DFT results

CaZnAl3 (#107) by r2SCAN -> magnetic moment 0.0 μ_B/atom
cadmium orthosilicate (Cd2SiO4) (#121) by HSE06 -> ΔE_f -1.9 eV per atom
LiCu3Se2 (#12) by HSE06 -> calculated VBM–CBM gap 0.6 eV
MnP-type rhodium monoarsenide by PBEsol, fully quasi-harmonic -> fully quasi-harmonic average linear thermal expansivity at 300 K using the PBEsol functional 10.9 10⁻⁶/K
Sr2FeH5F (#107) by r²SCAN+rVV10 -> magnetic moment 0.0 μ_B/atom
LiIn3Br6 (#14) by r2SCAN -> r2SCAN high-frequency relative permittivity 4.65
Zr2BS MAX phase by PBEsol -> PBEsol temperature derivative of pressure at constant volume and 300 K 3.09 MPa/K, abs(mean α_L) (PBEsol, 300 K) 6.8 10⁻⁶/K
K3Sc2V3O12 (#15) by r2SCAN -> static dielectric constant ε_0 12
aragonite-type lanthanum borate by r2SCAN (remark: without LO-TO splitting) -> highest phonon wavenumber at q = 0 (without LO–TO splitting) 1377 cm^-1
KNa2BN2 (#139) by r2SCAN -> magnetic moment 0.0 μ_B/atom
CuI3 (R-3m) by r²SCAN+D4 -> ΔE_f 0.0 eV per atom
Sn3OS2 (#63) by r²SCAN+rVV10 -> energy separation to the next band at the valence band maximum 0.82 eV, minimum interband spacing to the next-higher band over near-edge electron states 0.81 eV, minimum energy spacing between the highest and second-highest valence bands near the band edge 0.54 eV, mean valence-band hole mass parallel to the layers 0.24 mₑ
RbNa2AlH6 (#146) by PBEsol -> average volume per atom 13 Å³ per atom
PtSbTe (P3m1) by r²SCAN+rVV10 -> average volume per atom 24 Å³ per atom
CsHgCl (#129) by HSE06 -> ΔE_f -1.3 eV per atom
Mg3GaH (#221) by r2SCAN -> average volume per atom 16 Å³ per atom
3R-Lu2CCl2 by r²SCAN+rVV10 -> ΔE_f -1.9 eV per atom
FrUTaO6 (#4) by PBEsol -> average volume per atom 17 Å³ per atom
rhombohedral Bi2Te3 (R-3m) by r²SCAN with spin-orbit coupling -> signed inversion gap at the r2SCAN level (positive if normal, negative if inverted) -0.23 eV
Li3NbO4 (P-43m) by r2SCAN (remark: without LO-TO splitting) -> highest phonon wavenumber at q = 0 (without LO–TO splitting) 818 cm^-1
Na3YBr6 (P21/c) by r²SCAN+rVV10 -> average volume per atom 29 Å³ per atom
Ba2Cd (I4/mmm) by rev-vdW-DF2 -> ΔE_f -0.3 eV per atom
K3LiAu2P2 (C2/m) by HSE06 -> calculated minimum direct band gap 1.40 eV
SrGeO3 (P-1) by G₀W₀@r²SCAN -> calculated smallest vertical QP gap minus fundamental QP gap (G₀W₀ without e–h interaction) 0.14 eV
chromium trioxide (CrO3) (#40) by r²SCAN+rVV10 -> average volume per atom 14 Å³ per atom [experiment: volume = 14.71 Å³/atom (diffraction)]
KZnAs (P63/mmc) by HSE06 with spin-orbit coupling -> HSE06 direct–fundamental gap difference including SOC 0.00 eV, decrease in the HSE06 bandgap on including SOC 0.10 eV
TiSCl (Pmmn) by HSE06+D3 -> magnetic moment 0.0 μ_B/atom
diselenium dichloride (Se2Cl2) (#60) by r²SCAN+D4 -> calculated minimum direct band gap 2.36 eV
Cs3PtAu2 (P63/mmc) by r²SCAN+rVV10 -> magnetic moment 0.0 μ_B/atom
CaPdGa3 (#63) by r2SCAN -> electrical resistivity due to phonon scattering at 300 K in the direction of highest conductivity, calculated with r²SCAN 18.47 μΩ cm, resistivity anisotropy ρ_max/ρ_min (r2SCAN) 1.29, r2SCAN electron-phonon resistivity at 77 K in the Ziman approximation 3.65 μΩ cm, r2SCAN phonon-limited TCR at 300 K 0.356 % per K, Drude momentum relaxation time at T = 300 K calculated with r²SCAN 13.2 fs, r2SCAN plasma frequency 4.21 eV
BaNb2WSe6 (#174) by r²SCAN+rVV10 -> average volume per atom 25 Å³ per atom
Ti3B4H (#166) by r2SCAN -> ΔE_f -0.9 eV per atom